## ZnO (zinc oxide) in No. 156
BEEF-vdW results
theoretical direct gap Eg,dir: 0.822 eV
lab value: ZnO (P63mc): band gap 3.2 eV (bulk)

## SrSnBr6 in Fm-3m
GLLB-SC results
theoretical direct gap Eg,dir: 2.528 eV

## Mg2Zn3S4Te in R3m, +1.5% biaxial strain in the (0001) plane, other dimensions held
HSE results
theoretical direct gap Eg,dir: 1.174 eV
energy difference ΔE with respect to the unstrained lattice: 4.301 meV/atom
average in-plane stress (σxx + σyy)/2 (tensile > 0): 1.945 GPa

## CaF₂ (calcium fluoride) in No. 225, -2.25% uniaxial strain along [111]
GW (G₀W₀@r2SCAN) results
theoretical direct gap Eg,dir: 11.18 eV
lab value: unstrained CaF2 (Fm-3m): smallest direct gap 12.1 eV (far-UV reflectance)

## Cd₃Al₂O₆ in No. 139, at 6 GPa
HSE results
theoretical direct gap Eg,dir: 2.423 eV

## RbBiOTe in R3m
DD-RSH-CAM results
theoretical direct gap Eg,dir: 1.931 eV

## TlYTe2 in R3m
HSE results
theoretical direct gap Eg,dir: 2.309 eV

## In₂GaAs₃ in No. 156
r²SCAN results
remark: doubtful: the gap is so narrow that the bands may be crossed or inverted
theoretical direct gap Eg,dir: 0.050 eV

## CuAlBr₄ (copper(I) tetrabromoaluminate) in No. 82, on the lattice of CuAlCl4
PBEsol0 results
theoretical direct gap Eg,dir: 4.987 eV
lab value: unstrained CuAlBr4 (P-42c): optical gap 4.39 eV (powder, diffuse reflectance onset)

## Ti₃GeO₈ in No. 12
DD-r2SCANH results
theoretical direct gap Eg,dir: 3.272 eV

## CuInSiS₄ in No. 82, +1% biaxial strain in the (001) plane, other dimensions held
DFT-LDA results
theoretical direct gap Eg,dir: 1.367 eV

## Ba2BiNbO6 in R-3, -1% biaxial strain in the (0001) plane
HSE results
theoretical direct gap Eg,dir: 3.191 eV
lab value: Ba2BiNbO6 (double perovskite, R-3): smallest direct gap 3.24 eV (film, UV-vis transmission and reflection)

## K₄SiGeP₄ in No. 23
DFT-LDA results
theoretical direct gap Eg,dir: 1.297 eV

## ordered BeSe₀.₅Te₀.₅ in No. 122, +1.5% biaxial strain in the (100) plane
vdW-DF-cx results
theoretical direct gap Eg,dir: 2.237 eV

## Pb3SnSe3Te in R3m
r²SCAN results
theoretical direct gap Eg,dir: 0.555 eV

## GaBNAs in No. 187, +0.5% biaxial strain in the (0001) plane
B3PW91 results
theoretical direct gap Eg,dir: 1.076 eV

## Cs₂AuF in No. 166
SCAN results
theoretical direct gap Eg,dir: 3.238 eV

## CdI2-type nickel dioxide, -0.75% uniaxial strain along [1-100]
r2SCAN+D3(BJ) results
theoretical direct gap Eg,dir: 1.392 eV

## BeZn₂Te₃ in No. 156, at 2 GPa
HSE results
theoretical direct gap Eg,dir: 2.849 eV

## PbHfO₃ (lead hafnate) in No. 160, -0.75% biaxial strain in the (0001) plane
DFT-LDA results
theoretical direct gap Eg,dir: 2.817 eV
lab value: unstrained PbHfO3 (perovskite, Pbam): band gap 3.4 eV (optical measurement)

## YVS₄ in No. 2, at 1 GPa
HSE06+D3 results
theoretical direct gap Eg,dir: 2.428 eV

## KRhSe2 in R3m
r2SCANh results
theoretical direct gap Eg,dir: 1.887 eV

## K₂NaPO₄ in No. 82
RS-DDH results
theoretical direct gap Eg,dir: 8.177 eV

## ordered In₀.₈Ga₀.₂N in No. 12, on the lattice of Sc4GaN5
HISS results
theoretical direct gap Eg,dir: 2.945 eV
lab value: In0.8Ga0.2N (alloy, P63mc): band gap 0.98 eV (film, 10 K, photoluminescence)